{"compound": "HfSeH2", "space_group": "R-3m", "system": "-3% biaxial strain in the (0001) plane, other dimensions held", "method": "HSE06+D3", "remark": "without LO-TO splitting", "highest zone-center phonon [cm-1]": 1554}
{"compound": "AgPb2Br5", "space_group": "C2/c, #15", "system": "at 1.5 GPa", "method": "PBEsol", "remark": "without LO-TO splitting", "highest zone-center phonon [cm-1]": 148}
{"compound": "Fr5HF4", "space_group": "I4/m, #87", "method": "PBEsol", "remark": "without LO-TO splitting", "highest zone-center phonon [cm-1]": 534}
{"compound": "V4NbGe4", "space_group": "I4/m", "method": "r2SCAN", "remark": "without LO-TO splitting", "highest zone-center phonon [cm-1]": 288}
{"compound": "MgCu2GeTe4", "space_group": "I-42m, #121", "system": "at 4 GPa", "method": "r2SCAN", "remark": "without LO-TO splitting", "highest zone-center phonon [cm-1]": 290}
{"compound": "2H-Ag", "system": "+6.75% shear strain between [0001] and [11-20]", "method": "LDA", "remark": "without LO-TO splitting", "highest zone-center phonon [cm-1]": 188}
{"compound": "MnGa", "space_group": "Cmcm, #63", "method": "PET-OMat-S (machine-learned potential)", "remark": "without LO-TO splitting", "highest zone-center phonon [cm-1]": 263}
{"compound": "Pt2CdCu", "space_group": "P4/mmm, #123", "method": "PBEsol", "remark": "without LO-TO splitting", "highest zone-center phonon [cm-1]": 226}
{"compound": "Pd2AuZn3", "space_group": "P4/mmm, #123", "method": "HISS", "remark": "without LO-TO splitting", "highest zone-center phonon [cm-1]": 199}
{"compound": "Pb3Sn3SeS5", "space_group": "Cm", "system": "+1.5% biaxial strain in the (100) plane", "method": "r2SCAN", "remark": "without LO-TO splitting", "highest zone-center phonon [cm-1]": 238}
{"compound": "Zr4TiZn", "space_group": "P4/mmm", "method": "MACE-MPA-0 (machine-learned potential)", "remark": "doubtful: it relaxed to a cell whose proportions differ from the given one's by over 8%; without LO-TO splitting", "highest zone-center phonon [cm-1]": 176}
{"compound": "Cu2HgPbS4", "space_group": "I-42m, #121", "system": "+1% biaxial strain in the (001) plane", "method": "PET-OMat-S (machine-learned potential)", "remark": "without LO-TO splitting", "highest zone-center phonon [cm-1]": 276}
{"compound": "Sr2RuGaN", "space_group": "P4/mmm, #123", "method": "SevenNet-l3i5 (machine-learned potential)", "remark": "without LO-TO splitting", "highest zone-center phonon [cm-1]": 259}
{"compound": "PbBiO2F", "space_group": "P21/m, #11", "system": "+1.5% uniaxial strain along [001], other dimensions held", "method": "PBEsol", "remark": "without LO-TO splitting", "highest zone-center phonon [cm-1]": 461}
{"compound": "HgIn4Sb4S", "space_group": "R3m, #160", "system": "+1% uniaxial strain along [1-100]", "method": "r2SCAN", "remark": "without LO-TO splitting", "highest zone-center phonon [cm-1]": 300}
{"compound": "ordered Mg0.75Hg0.25S", "space_group": "Cmmm, #65", "method": "SevenNet-l3i5 (machine-learned potential)", "remark": "without LO-TO splitting", "highest zone-center phonon [cm-1]": 273}
{"compound": "LiGaTe2", "space_group": "I4/mcm, #140", "method": "r2SCAN", "remark": "without LO-TO splitting", "highest zone-center phonon [cm-1]": 233, "experimental value": "LiGaTe2 (I-42d): highest zone-centre phonon = 340 cm⁻¹ (Raman and infrared spectra)"}
{"compound": "Si3C2", "space_group": "Cm, #8", "system": "-1.6% biaxial strain in the (001) plane", "method": "r2SCAN", "remark": "without LO-TO splitting", "highest zone-center phonon [cm-1]": 959}
{"compound": "TiIr", "space_group": "Pnma", "method": "PET-OMat-S (machine-learned potential)", "remark": "without LO-TO splitting", "highest zone-center phonon [cm-1]": 309}
{"compound": "wolframite-type MgWO4", "space_group": "P2/c, #13", "system": "+2.25% shear strain between [100] and [010]", "method": "PBEsol", "remark": "without LO-TO splitting", "highest zone-center phonon [cm-1]": 903, "experimental value": "unstrained MgWO4 (wolframite, P2/c): highest zone-centre phonon = 916.8 cm⁻¹ (highest Raman-active mode (Ag); infrared modes not listed, Raman spectroscopy)"}
{"compound": "Sr2CN2BrI", "space_group": "Cm", "method": "PET-MAD-S 1.6 (machine-learned potential)", "remark": "without LO-TO splitting", "highest zone-center phonon [cm-1]": 1957}
{"compound": "LaPdGa2Si", "space_group": "Imm2", "method": "PET-OMat-S (machine-learned potential)", "remark": "without LO-TO splitting", "highest zone-center phonon [cm-1]": 310}
{"compound": "Ag2Al2SSe3", "space_group": "C2, #5", "system": "+1.2% uniaxial strain along [100]", "method": "r2SCAN", "remark": "without LO-TO splitting", "highest zone-center phonon [cm-1]": 415}
{"compound": "FeAsTe", "space_group": "P21/c", "system": "-2% uniaxial strain along [010]", "method": "PBEsol", "remark": "without LO-TO splitting", "highest zone-center phonon [cm-1]": 341}